{"compound": "Fe3Ni2", "space_group": "C2/m", "method": "PBE", "net spin moment [μB/atom]": 1.80, "experimental value": "Fe0.6Ni0.4 (alloy, Fm-3m): saturation moment per atom 1.78 μB (magnetisation)"}
{"compound": "GaS (gallium sulfide)", "system": "V_{Ga}× in a sheet, 36 atoms/cell", "method": "r2SCAN+rVV10", "remark": "doubtful", "net magnetic moment of the simulation cell (spin only) [μB]": 1}
{"compound": "Ag2CO3", "space_group": "P21/m", "system": "(001) surface, 9.8 Å film", "method": "PBEsol", "electron affinity [eV]": 4.98}
{"compound": "CsSeO4", "space_group": "I41/amd", "system": "neutral Cs vacancy, 24-atom cell, from the pure elements", "method": "PBE", "remark": "doubtful: it includes the strain energy of another functional's geometry", "formation enthalpy [eV]": 6.86}
{"compound": "Ga₃As₂Bi", "space_group": "No. 1", "system": "Ge_{Ga} (site 5 of 6), substituted fraction x = 1/12", "method": "PBE", "remark": "doubtful", "energy of substitution [eV]": 0.67}
{"compound": "(112̄0) Cd₃SSeTe surface", "space_group": "No. 156", "system": "4.3 Å thin film", "method": "PBE", "remark": "doubtful: it includes the strain energy of another functional's geometry", "surface energy [J/m2]": 0.17}
{"compound": "TaMoC₂ (tantalum molybdenum carbide)", "space_group": "No. 187", "system": "(112̄0)-oriented surface, 8.9 Å thin film", "method": "PBEsol", "average DOS within approximately ±0.2 eV of the Fermi level [states/eV per atom]": 0.549}
{"compound": "SnS2", "space_group": "Fd-3m", "method": "r2SCAN+D3(BJ)", "remark": "doubtful: it includes the strain energy of another functional's geometry", "enthalpy of formation [eV/atom]": -0.58, "experimental value": "SnS2 (hexagonal, P-3m1): formation enthalpy -153.6 kJ/mol (298.15 K)"}
{"compound": "ThGe₂ (thorium germanide)", "space_group": "No. 141", "system": "(110)-oriented surface, 4.3 Å thin film", "method": "r²SCAN", "average DOS within approximately ±0.2 eV of the Fermi level [states/eV per atom]": 0.664}
{"compound": "HfZrN2", "space_group": "P3m1", "method": "PET-OMAD-S (machine-learned potential)", "enthalpy of formation [eV/atom]": -1.96}
{"compound": "Pd₂BaPSb", "space_group": "No. 8", "method": "PBE", "average DOS within approximately ±0.4 eV of the Fermi level [states/eV per atom]": 0.425}
{"compound": "ScCu2N2I", "space_group": "P-6m2", "system": "neutral Cu vacancy, 24-atom cell", "method": "LDA", "average DOS within approximately ±0.4 eV of the Fermi level [states/eV per atom]": 0.722}
{"compound": "corundum V2O3", "space_group": "R-3c", "method": "PBEsol", "remark": "doubtful", "average DOS within approximately ±0.2 eV of the Fermi level [states/eV per atom]": 0.309, "DOS spin polarization near EF [%]": 18.12}
{"compound": "Pt2GeSi", "space_group": "Pmn21", "method": "LDA", "average DOS within approximately ±0.2 eV of the Fermi level [states/eV per atom]": 0.250}
{"compound": "Cu₆AlBi intermetallic", "space_group": "No. 187", "method": "SevenNet-l3i5 (machine-learned potential)", "mean atomic volume [Å^3/atom]": 14.5}
{"compound": "(100) GeTe surface", "space_group": "No. 62", "system": "12.0 Å thin film", "method": "PBE", "surface energy [J/m2]": 0.09}
{"compound": "PtPd₂Ni₃Si₃ (platinum palladium nickel silicide)", "space_group": "No. 38", "system": "(010)-oriented surface, 15.7 Å thin film", "method": "PBEsol", "surface energy [J/m2]": 2.01}
{"compound": "BiSb₅Se₉", "system": "freestanding sheet", "method": "PBEsol", "remark": "doubtful: the cell and its end members may not have kept one structure", "mixing energy relative to isostructural Sb₂Se₃ and Bi₂Se₃ sheets [meV/atom]": -0.326}
{"compound": "SnHfS₂Se₂", "space_group": "No. 6", "system": "Se_{S}× (next to 1 Hf and 2 Sn), 24-atom simulation cell, with respect to the elemental phases", "method": "r2SCAN+rVV10", "remark": "doubtful: it includes the strain energy of another functional's geometry", "formation enthalpy [eV]": 0.31}
{"compound": "TiMg₂GeO₆", "space_group": "No. 146", "system": "Ti_{Ge}×, 40 atoms/cell", "method": "LDA", "calculated largest Eg near the Fermi energy [eV]": 3.303, "calculated energy gap between occupied and unoccupied states [eV]": 3.303}
{"compound": "2H-NbS₂", "space_group": "No. 194", "system": "freestanding sheet, number of layers: 4", "method": "r²SCAN", "average DOS within approximately ±0.2 eV of the Fermi level [states/eV per atom]": 0.838}
{"compound": "MgZn₅O₆ (magnesium zinc oxide)", "space_group": "No. 146", "system": "V_{O}× (site 1 of 4), 24 atoms/cell", "method": "PBE", "avg. 1NN radial relaxation around the defect (+ outward, − inward) [Å]": -0.148, "largest host-atom relaxation distance [Å]": 0.270}
{"compound": "FeCoTi2", "space_group": "Fm-3m", "method": "PBEsol", "average DOS within approximately ±0.4 eV of the Fermi level [states/eV per atom]": 0.752, "DOS spin polarization near EF [%]": 30.51, "Voigt–Reuss–Hill shear modulus [GPa]": 77.48, "VRH Young's modulus [GPa]": 205.1, "maximum local spin moment [μB]": 0.709, "energy relative to the composition-weighted average of FeTi and CoTi in their Pm3̄m forms [meV/atom]": 4.313}
{"compound": "(100) Pb₂SSe surface", "space_group": "No. 129", "system": "8.6 Å thin film", "method": "HSE06@PBE", "calculated energy band gap [eV]": 1.57, "experimental value": "bulk PbS0.5Se0.5 (alloy, Fm-3m): band gap 0.33 eV (300 K)"}